Calculated properties

| Compound | Space group | System | Method | Remark | Result | experiment |
|---|---|---|---|---|---|---|
| In<sub>2</sub>Ga<sub>6</sub>Te<sub>3</sub>Se<sub>5</sub> | P3m1, no. 156 | pressurized to 0.5 GPa | vdW-DF-cx | - | volume per atom 28.0 Å^3/atom | - |
| SnSi<sub>3</sub>O<sub>8</sub> | Pmmm, no. 47 | - | GGA-PBEsol | - | calculated VBM–CBM gap 3.04 eV | - |
| TiVN<sub>2</sub> | Pmm2, no. 25 | - | LDA (VWN) | - | average DOS within approximately ±0.2 eV of the Fermi level 0.791 states/eV per atom; Fermi-surface average of v<sub>F</sub> 2.134 10⁵ m/s | - |
| CaSrSn<sub>2</sub>O<sub>6</sub> | P4/mmm, no. 123 | - | GGA-PBEsol | - | volume per atom 13.2 Å^3/atom | - |
| MoGeSi | I4mm, no. 107 | +1.5% equibiaxial strain in (001) | r2SCAN+rVV10 | doubtful | average DOS within approximately ±0.2 eV of the Fermi level 0.081 states/eV per atom | - |
| wurtzite InN | P63mc | - | PET-OMAD-S+D3(BJ) (machine-learned potential) | - | bulk modulus 139 GPa | bulk modulus 125.5 GPa (powder, x-ray diffraction in a diamond-anvil cell) |
| GeZrTiO<sub>6</sub> | P3m1, no. 156 | lattice fixed to that of HfZrTiO<sub>6</sub> | GGA-PBEsol | - | calculated minimum direct band gap 1.528 eV | - |
| In2Al2N3As | Pm | +3.38% shear strain between [100] and [010] | GGA-PBEsol | - | average nearest-neighbor distance 2.032 Å; shortest As–X distance (X in the first shell) 2.343 Å; distance from arsenic to the furthest atom in its first coordination sphere 2.555 Å | - |
| NaFeAs | P4/nmm | +2.4% biaxial strain in the (001) plane | GGA-PBEsol | - | a-axis length 3.960 Å; c-axis lattice parameter 6.675 Å; density ρ 4.877 g cm⁻³; average nearest-neighbor distance 2.552 Å; shortest Fe–X distance (X in the first shell) 2.325 Å; distance from iron to the furthest atom in its first coordination sphere 2.325 Å | unstrained NaFeAs (tetragonal, P4/nmm): a = 3.945, c = 6.997 Å (above structural transition at 52 K) |
| Li<sub>2</sub>V<sub>4</sub>O<sub>11</sub> | C2/m, no. 12 | - | PBE+U | - | highest spin moment of any atom 0.000 μ_B | - |
| Zn<sub>6</sub>SeS<sub>2</sub>Te<sub>3</sub> | P31m, no. 157 | (0001) biaxial strain, ε<sub>∥</sub> = +1.6%, ε<sub>⊥</sub> = 0 | GGA-PBEsol | - | lowest optical-branch frequency at the BZ center (negative for an imaginary mode) 48.70 cm⁻¹ | - |
| magnesium scandium sulfide thiospinel | - | initial space group Fd-3m | GGA-PBEsol | - | calculated VBM–CBM gap 1.46 eV | band gap 3.0 eV (powder, 300 K, optical) |
| LaScO3 | P21/m | - | GGA-PBEsol | doubtful | harmonic mean of the directional hole effective masses 2.280 m_0 | - |
| LaHfN<sub>2</sub> | P4/mmm, no. 123 | - | LDA (VWN) | - | average DOS within approximately ±0.2 eV of the Fermi level 0.261 states/eV per atom; Fermi-surface average of v<sub>F</sub> 7.577 10⁵ m/s | - |
| GaP | R-3m | - | GGA-PBE | - | volume per atom 21.0 Å^3/atom | GaP (F-43m): volume 20.24 Å³/atom (diffraction) |
| HAlO2 | Cmc21 | +1.6% biaxial strain in the (010) plane | PBE+D3(BJ) | doubtful | harmonic mean of the directional hole effective masses 1.120 m_0 | - |
| Pb2ZrTiO6 | P4/mmm | - | WC | - | volume per atom 13.3 Å^3/atom | - |
| HfWO<sub>5</sub> | Amm2, no. 38 | - | MACE-MPA-0 (machine-learned potential) | - | volume per atom 14.7 Å^3/atom | - |
| Ba<sub>2</sub>ZrSnO<sub>6</sub> | P4/mmm, no. 123 | (110) biaxial strain, ε<sub>∥</sub> = +3.6%, ε<sub>⊥</sub> = 0 | HSE06@PBE | - | calculated minimum direct band gap 4.589 eV | unstrained BaZr0.5Sn0.5O3 (alloy, Pm-3m): band gap 4.2 eV (UV-vis diffuse reflectance at room temperature) |
| cesium tetrachloromercurate (Cs<sub>2</sub>HgCl<sub>4</sub>) | P2<sub>1</sub>, no. 4 | -1.6% equibiaxial strain in (010) | GLLB-SC | - | average electron effective mass 0.91 m_0 | - |
| HfZr | P-6m2, no. 187 | - | GGA-PBE | doubtful: it includes the strain energy of another functional's geometry | energy relative to the CuPt-type phase -62.96 meV atom⁻¹ | - |
| GaAlN2 | R3m | - | PW91 | - | lowest optical-branch frequency at the BZ center (negative for an imaginary mode) 176.8 cm⁻¹ | - |
| Pb2MgSeTe2 | P-3m1 | - | GGA-PBE | - | C<sub>13</sub> 32.11 GPa; C<sub>33</sub> 67.66 GPa; C<sub>44</sub> 29.83 GPa; Hill-averaged Poisson ratio 0.276; polycrystalline longitudinal elastic wave velocity v<sub>l</sub> 3.268 km/s; S-wave velocity of the polycrystalline material 1.818 km/s | - |
| Si<sub>2</sub>CGe | P-4m2, no. 115 | -2% equibiaxial strain in (001) | GGA-PBE | - | lowest optical-branch frequency at the BZ center (negative for an imaginary mode) 137.4 cm⁻¹ | - |
| Cu<sub>3</sub>Cl<sub>2</sub>Br | I4/mmm, no. 139 | - | PET-OMAD-S (machine-learned potential) | without LO-TO splitting | highest Γ-point phonon frequency 205 cm⁻¹ | - |
| GeSc<sub>2</sub>Se<sub>2</sub>Te<sub>2</sub> | I-4m2, no. 119 | -0.8% equibiaxial strain in (001) | GGA-PBEsol | - | energy relative to the unstrained structure 2.005 meV atom⁻¹; avg. in-plane stress (+ = tension) -1.390 GPa | - |
| Pb2TiSnO6 | Pmm2 | - | DFT-LDA | - | formation energy per atom -2.16 eV/atom | - |
| ScVC2 | R-3m | +1.5% biaxial strain in the (0001) plane | DFT-LDA | - | average DOS within approximately ±0.2 eV of the Fermi level 0.215 states/eV per atom; Fermi-surface average of v<sub>F</sub> 3.966 10⁵ m/s; energy relative to the unstrained structure 6.410 meV atom⁻¹; avg. in-plane stress (+ = tension) 6.915 GPa | - |
| FeNiB | Ima2, no. 46 | uniaxial [010] strain of +2.4% | GGA-PBEsol | - | volume per atom 8.7 Å^3/atom | - |
| TiSiC<sub>2</sub> | R3m, no. 160 | -0.75% equibiaxial strain in (0001) | PET-OMat-S+D3(BJ) (machine-learned potential) | - | lowest optical-branch frequency at the BZ center (negative for an imaginary mode) 145.6 cm⁻¹ | - |
| CaMgNH | I4<sub>1</sub>md, no. 109 | - | GGA-PBE | - | average electron effective mass 0.74 m_0 | - |
| α-lithium aluminum hexahydride | - | uniaxial [0001] strain of +1% | MS2 | - | harmonic mean of the directional hole effective masses 1.055 m_0 | - |